Calculated properties

1. GaS, sheet, on the lattice of GaSe: r2SCAN meta-GGA me* 0.20 m_e
2. AgCo2 (P-3m1), on the lattice of RhCo2: PW91 N(E) within ~0.2 eV of EF 0.685 states/eV per atom, mean magnitude of the group velocity on the Fermi surface 4.139 10⁵ m/s, spin polarization ratio near the Fermi energy -55.18 %, largest local spin magnetic moment μ_spin 1.696 Bohr magnetons
3. nickel monoxide, sheet, biaxial strain ε∥ = +1%: MS2 work function Φ 4.81 eV
4. GeSi3 (P3m1), ε_biax = +2% in the (10-10) plane: SevenNet-0 (machine-learned potential) frequency of the lowest Γ-point optical mode (negative values denote imaginary frequencies) 115.7 cm⁻¹
5. BaCaW2O8 (I-4): PET-MAD-S 1.6 (machine-learned potential) mean atomic volume 14.9 Å3/atom
6. barium manganese arsenide (I4/mmm): DFT (PBE) (remark: not the ground state) mean atomic volume 20.5 Å3/atom
7. tungsten trisulphide (Imma): PET-OMAD-S (machine-learned potential) mean atomic volume 18.8 Å3/atom
8. CdCu2S2SnTe2 (Fmm2), biaxially strained by +3% in the (001) plane, cell otherwise fixed: DFT (PBEsol) calculated E_gap 0.00 eV
9. antimony arsenide (R3m), sheared by +1.5% between the [11-20] and [0001] axes: r2SCAN meta-GGA (remark: without LO-TO splitting) top zone-centre optical mode 198 cm⁻¹
10. B2FeNi (Amm2), uniaxially strained by -1.5% along [100]: DFT (PBE) lattice constant a 2.951 Å, unit cell dimension b 2.933 Å, cell length c 7.375 Å, density ρ 7.086 g/cc, average nearest-neighbour interatomic distance 1.958 Å, shortest Fe–neighbor distance in the first coordination shell 2.121 Å
11. AlCu2Mo (P4/mmm): MACE-MPA-0 (machine-learned potential) (remark: without LO-TO splitting) top zone-centre optical mode 276 cm⁻¹
12. AlInP2 (R3m), pressure: 8 GPa: HSE06@PBE calculated minimum direct band gap 2.965 eV [expt.: Al0.5In0.5P (alloy, F-43m): smallest direct gap = 2.69 eV (film, 5 K)]